First-principles data

MnCu4ZnInGa (space group P4/mmm) (1 + 1 superlattice) was studied in PBEsol, where its total magnetic moment per atom equals 0.42 μB/atom.
Mn2CoGa (space group F-43m) was studied in r2SCAN (remark: doubtful: the run may have ended in a false, metastable or unconverged electronic or spin state), where its total magnetic moment per atom equals 2.00 μB/atom. In experiments on it, the saturation moment per atom is 0.5125 μB (polycrystal, 5 K, SQUID VSM magnetisation).